DFT-r2SCAN run on Al₂InB₂N₅ in Imm2, No. 44, -3% uniaxial strain along [001] finished: atomic volume = 9.1 Å³/atom
TM run on GaB₂N₂P in I4̄m2, No. 119, at 9 GPa finished: atomic volume = 9.2 Å³/atom
r²SCAN+SOC run on MoZr₅ in C2/m, No. 12 finished: atomic volume = 21.8 Å³/atom
DFT-r2SCAN run on TlMgO₆I in P312, No. 149, at 12 GPa finished: atomic volume = 11.2 Å³/atom
DFT-r2SCAN run on alpha-SnS in Pnma, -0.75% uniaxial strain along [010] finished: atomic volume = 25.6 Å³/atom; vs measured: unstrained SnS (Pnma): volume = 24.31 Å³/atom (diffraction)
DFT-PBEsol run on LaAuO₂ in R3̄m, No. 166 finished: atomic volume = 19.0 Å³/atom
DFT-HSE06 run on Pd2AgAl in P4/mmm finished: atomic volume = 15.2 Å³/atom
r²SCAN+D3(BJ) run on CdMgTe₂ in Pm, No. 6 finished: atomic volume = 34.1 Å³/atom